{"compound": "B2 LuAu", "space_group": "Pm-3m", "method": "SCAN", "near-Fermi-level density of states (DOS, window half-width ≈ 0.2 eV) [states/eV per atom]": 0.429, "average v_F [10⁵ m/s]": 8.254}
{"compound": "Fe2GaB2", "space_group": "#65", "method": "LDA (VWN)", "near-Fermi-level density of states (DOS, window half-width ≈ 0.2 eV) [states/eV per atom]": 0.541, "degree of spin polarisation around E_F [%]": -8.64, "maximum site-projected spin moment [μ_B]": 1.268}
{"compound": "V6BC3", "space_group": "#38", "system": "lattice fixed to that of Nb6BC3", "method": "BLYP", "near-Fermi-level density of states (DOS, window half-width ≈ 0.2 eV) [states/eV per atom]": 0.586}
{"compound": "GeTaCSn", "space_group": "Pmm2", "system": "on the lattice of GePbCSn", "method": "PBE", "near-Fermi-level density of states (DOS, window half-width ≈ 0.2 eV) [states/eV per atom]": 0.970, "average v_F [10⁵ m/s]": 2.624}
{"compound": "AuCuSn8", "space_group": "C222", "method": "optB88-vdW", "near-Fermi-level density of states (DOS, window half-width ≈ 0.2 eV) [states/eV per atom]": 0.457}
{"compound": "Ba2FeTaO6", "space_group": "P4/mmm", "system": "on the lattice of Ba2ScTaO6", "method": "revTPSS", "near-Fermi-level density of states (DOS, window half-width ≈ 0.2 eV) [states/eV per atom]": 0.203, "degree of spin polarisation around E_F [%]": -58.24, "maximum site-projected spin moment [μ_B]": 3.711}
{"compound": "MnFePd6", "space_group": "#123", "method": "PBE", "near-Fermi-level density of states (DOS, window half-width ≈ 0.2 eV) [states/eV per atom]": 0.738, "degree of spin polarisation around E_F [%]": -24.38, "maximum site-projected spin moment [μ_B]": 3.901}
{"compound": "Ti4CN3", "space_group": "#12", "system": "+1.6% axial strain along [100] at fixed cross-section", "method": "optB88-vdW", "near-Fermi-level density of states (DOS, window half-width ≈ 0.2 eV) [states/eV per atom]": 0.377}
{"compound": "CaFe2PAs", "space_group": "I4mm", "system": "-2% uniaxial strain along [100]", "method": "PBEsol", "near-Fermi-level density of states (DOS, window half-width ≈ 0.2 eV) [states/eV per atom]": 0.498, "E_strained − E_unstrained [meV/atom]": 4.238, "axial stress under uniaxial loading (tensile positive) [GPa]": -4.274}
{"compound": "W3Mo2", "space_group": "#12", "method": "PBEsol", "near-Fermi-level density of states (DOS, window half-width ≈ 0.2 eV) [states/eV per atom]": 0.524}
{"compound": "vacancy-ordered double perovskite cesium hexachlorotungstate(IV)", "method": "BLYP", "near-Fermi-level density of states (DOS, window half-width ≈ 0.2 eV) [states/eV per atom]": 1.555}
{"compound": "Ga4N3As", "space_group": "#25", "system": "+1.5% [010]/[100] shear strain", "method": "LDA", "near-Fermi-level density of states (DOS, window half-width ≈ 0.2 eV) [states/eV per atom]": 0.088}
{"compound": "HfZrTiN3", "space_group": "#44", "system": "ε_[100] = -1.6%, uniaxial", "method": "PBEsol", "near-Fermi-level density of states (DOS, window half-width ≈ 0.2 eV) [states/eV per atom]": 0.382, "E_strained − E_unstrained [meV/atom]": 3.458, "axial stress under uniaxial loading (tensile positive) [GPa]": -6.368}
{"compound": "Mg4CePtAg2", "space_group": "#166", "system": "ε_[11-20] = -0.5%, uniaxial", "method": "PBEsol", "remark": "doubtful", "near-Fermi-level density of states (DOS, window half-width ≈ 0.2 eV) [states/eV per atom]": 1.568}
{"compound": "molybdenum monoarsenide", "space_group": "#109", "method": "SCAN", "near-Fermi-level density of states (DOS, window half-width ≈ 0.2 eV) [states/eV per atom]": 0.620, "average v_F [10⁵ m/s]": 3.794}
{"compound": "NiPt", "space_group": "#187", "system": "ε_[0001] = +1.2%, uniaxial", "method": "PBEsol", "near-Fermi-level density of states (DOS, window half-width ≈ 0.2 eV) [states/eV per atom]": 1.746, "average v_F [10⁵ m/s]": 2.477, "degree of spin polarisation around E_F [%]": -76.46, "maximum site-projected spin moment [μ_B]": 0.851, "axial stress under uniaxial loading (tensile positive) [GPa]": 3.253, "lab value": "unstrained Ni0.5Pt0.5 (alloy, Fm-3m): ordered moment = 0.28 μB (for Ni, magnetic diffuse neutron scattering)"}
{"compound": "VSnSe2S2", "space_group": "P3m1", "system": "-4.5% uniaxial strain along [1-100]", "method": "optB88-vdW", "near-Fermi-level density of states (DOS, window half-width ≈ 0.2 eV) [states/eV per atom]": 0.320, "degree of spin polarisation around E_F [%]": 67.88, "maximum site-projected spin moment [μ_B]": 1.181}
{"compound": "dicalcium stannide", "space_group": "#194", "method": "PBEsol", "near-Fermi-level density of states (DOS, window half-width ≈ 0.2 eV) [states/eV per atom]": 0.123}
{"compound": "actinium nitride", "space_group": "#186", "system": "+1.5% (0001) biaxial strain, out-of-plane dimension fixed", "method": "PBEsol", "near-Fermi-level density of states (DOS, window half-width ≈ 0.2 eV) [states/eV per atom]": 0.069}
{"compound": "GaBi5", "space_group": "P-62m", "method": "r2SCAN", "remark": "doubtful", "near-Fermi-level density of states (DOS, window half-width ≈ 0.2 eV) [states/eV per atom]": 0.539}
{"compound": "AlGa3N2Sb2", "space_group": "#8", "method": "WC", "near-Fermi-level density of states (DOS, window half-width ≈ 0.2 eV) [states/eV per atom]": 0.207}
{"compound": "CsTiBr3", "space_group": "P63/mmc", "method": "LDA", "near-Fermi-level density of states (DOS, window half-width ≈ 0.2 eV) [states/eV per atom]": 0.588, "degree of spin polarisation around E_F [%]": 74.59}
{"compound": "Tl3Mg", "space_group": "#194", "system": "ε_[11-20] = +1.5%, uniaxial", "method": "LDA", "remark": "doubtful", "near-Fermi-level density of states (DOS, window half-width ≈ 0.2 eV) [states/eV per atom]": 0.449}
{"compound": "hafnium disilicide", "space_group": "#191", "method": "PBEsol", "near-Fermi-level density of states (DOS, window half-width ≈ 0.2 eV) [states/eV per atom]": 0.527, "average v_F [10⁵ m/s]": 7.416, "structural energy difference relative to the Cmcm form [meV/atom]": 420.6}
{"compound": "Heusler MnFe2Al", "space_group": "#225", "method": "PBEsol", "remark": "not the ground state; doubtful", "near-Fermi-level density of states (DOS, window half-width ≈ 0.2 eV) [states/eV per atom]": 0.444, "degree of spin polarisation around E_F [%]": 82.08}
{"compound": "Ag2In2AsF", "space_group": "#99", "system": "at p = 10 GPa", "method": "LDA", "near-Fermi-level density of states (DOS, window half-width ≈ 0.2 eV) [states/eV per atom]": 0.269}
{"compound": "Ru2PdPtSi2", "space_group": "P-6m2", "method": "SCAN", "near-Fermi-level density of states (DOS, window half-width ≈ 0.2 eV) [states/eV per atom]": 0.538}
{"compound": "Ni2GeSi", "space_group": "#25", "method": "LDA", "near-Fermi-level density of states (DOS, window half-width ≈ 0.2 eV) [states/eV per atom]": 0.292, "average v_F [10⁵ m/s]": 6.008}
{"compound": "TiNbCo4", "space_group": "F-43m", "system": "-0.75% biaxial strain in the (001) plane", "method": "PBE", "near-Fermi-level density of states (DOS, window half-width ≈ 0.2 eV) [states/eV per atom]": 1.469, "degree of spin polarisation around E_F [%]": -8.88, "maximum site-projected spin moment [μ_B]": 0.367, "E_strained − E_unstrained [meV/atom]": 1.643, "average in-plane stress (σ_xx + σ_yy)/2 (tensile > 0) [GPa]": -2.741}
{"compound": "TaMoSe4", "system": "freestanding sheet", "method": "LDA", "near-Fermi-level density of states (DOS, window half-width ≈ 0.2 eV) [states/eV per atom]": 0.623}
{"compound": "Mg3Lu", "space_group": "#221", "method": "PBEsol", "near-Fermi-level density of states (DOS, window half-width ≈ 0.2 eV) [states/eV per atom]": 0.774, "average v_F [10⁵ m/s]": 5.397, "G_VRH [GPa]": 16.08, "Young's modulus (Voigt–Reuss–Hill average) [GPa]": 42.94, "c11 [GPa]": 46.94, "c12 [GPa]": 41.64}
{"compound": "Te", "space_group": "Pm-3m", "method": "PBE", "near-Fermi-level density of states (DOS, window half-width ≈ 0.2 eV) [states/eV per atom]": 0.599, "average v_F [10⁵ m/s]": 15.09, "structural energy difference relative to the P3221 form [meV/atom]": 36.91}